DFT results

Crystal  Symmetry  System  Theory  Remark  Result  observed
ordered Mg₀.₅Cd₀.₅Se  Amm2, no. 38  -  PBEsol  -  incompressibility 25 GPa  -
MnP-type IrSi  Pnma  -  r²SCAN  -  volume per atom 14 Å³ per atom  volume = 13.99 Å³/atom (diffraction)
Fe-Pt-Pd compound Fe₅Pt₄Pd  Pmmm, no. 47  at 4 GPa  r²SCAN-L  -  D(E) averaged from about 0.2 eV below to about 0.2 eV above EF 0.579 states/eV per atom; DOS spin polarization near EF -43.14 %; largest single-site spin moment (m_max) 2.936 μB  -
Pt-Co-Ni compound Pt₂Co₅Ni₃  P3m1, no. 156  -  r²SCAN  -  magnetic moment per atom 1.2 μB/atom  -
strontium gold oxide (SrAuO₂)  R-3m, no. 166  -  HSE06  -  calculated VBM–CBM gap 0.0 eV  -
hafnium zirconium tin oxide (HfZr₃SnO₁₀)  R3m, no. 160  -  SCAN  -  harmonic mean of the directional hole effective masses 0.879 m_e  -
C₁₀H₂I₂O₂S₂  P2₁/c, no. 14  at 4.5 GPa  r²SCAN+D3(BJ)  -  lattice parameter a 3.685 angstrom; unit-cell parameter b 6.545 angstrom; lattice constant c 20.02 angstrom; density 3.280 g/cm³; average nearest-neighbor distance 1.390 angstrom; shortest bond length from O to its first coordination sphere 1.228 angstrom  C10H2I2O2S2 (P21/c): a = 4.168, b = 6.676 Å (single crystal, 93.1 K, single-crystal X-ray diffraction, on the paper's own axes)
ordered Ga₀.₂₅Al₀.₇₅P  P-43m, no. 215  -  LDA  -  volume per atom 20 Å³ per atom  -
Ca-Pd compound CaPd₅  F-43m, no. 216  -  HSE06  doubtful: it includes the strain energy of another functional's geometry  formation enthalpy -0.4 eV atom⁻¹  -
Y₂Zr₂Se₃S₃  Pm, no. 6  -  r²SCAN  -  incompressibility 39 GPa  -
LaNiO₆Br  P312, no. 149  moments aligned ↑↑↓  HSE06  -  magnetic moment per atom 0.1 μB/atom  -
CoIrGeSi₃  R3m, no. 160  -  PBEsol  -  volume per atom 14 Å³ per atom  -
Mg2PtPd3  Cmmm  +1.5% biaxial strain in the (001) plane  HSE06  -  calculated VBM–CBM gap 0.0 eV  -
potassium strontium antimonide (KSrSb)  P4/nmm, no. 129  -  r²SCAN  -  median optical transition energy E_med 3.570 eV  -
Mg₈Pd₂Ag₄SnSi  C2/m, no. 12  at 9 GPa  LDA  -  D(E) averaged from about 0.4 eV below to about 0.4 eV above EF 0.267 states/eV per atom  -
K₅AgO₂Po  P4/mmm, no. 123  -  PET-MAD-S 1.6 (machine-learned potential)  -  lowest optical phonon frequency at Γ (imaginary shown as negative) 53.36 cm^-1  -
Sc-Ag-Zn-Al compound ScAgZnAl  F-43m, no. 216  constrained to the ScCuZnAl lattice  LDA  -  D(E) averaged from about 0.2 eV below to about 0.2 eV above EF 0.275 states/eV per atom; Fermi-surface average of vF 8.205 10⁵ m/s  -
In3Al2P2Sb3  R3m  -  r²SCAN  -  formation enthalpy -0.3 eV atom⁻¹  -
tungsten arsenide (W₅As₄)  I4/m, no. 87  -  PET-OMAD-S (machine-learned potential)  -  formation enthalpy 0.0 eV atom⁻¹  -
KNi2Se2  I4/mmm  on the lattice of KNi2S2  LDA  -  calculated VBM–CBM gap 0.0 eV  unstrained KNi2Se2 (I4/mmm): band gap = 0 eV (a metal, no gap)
silane (SiH₄)  C2/c, no. 15  at 2 GPa  rev-vdW-DF2  doubtful: two programs disagree under rev-vdW-DF2  volume per atom 10 Å³ per atom  -
bismuthinite (bismuth sulfide)  -  at 6 GPa  r²SCAN+D3(BJ)  -  lattice parameter a 10.79 angstrom; unit-cell parameter b 3.892 angstrom; lattice constant c 10.65 angstrom; density 7.636 g/cm³; average nearest-neighbor distance 2.669 angstrom; shortest bond length from S to its first coordination sphere 2.639 angstrom  Bi2S3 (Pnma): a = 11.269, b = 3.972, c = 11.129 Å (diffraction, on the paper's own axes); Bi2S3 (bismuthinite, stibnite type, Pnma) at ambient pressure: density = 6.8081 g/cm³ (299 K, X-ray diffraction)
PtCuO2  R-3m  -  TM  doubtful: it includes the strain energy of another functional's geometry  formation enthalpy -0.5 eV atom⁻¹  -
zinc tin magnesium selenide (Zn₂SnMg₂Se₅)  I4mm, no. 107  -  MACE-MPA-0 (machine-learned potential)  -  lowest optical phonon frequency at Γ (imaginary shown as negative) -64.87 cm^-1  -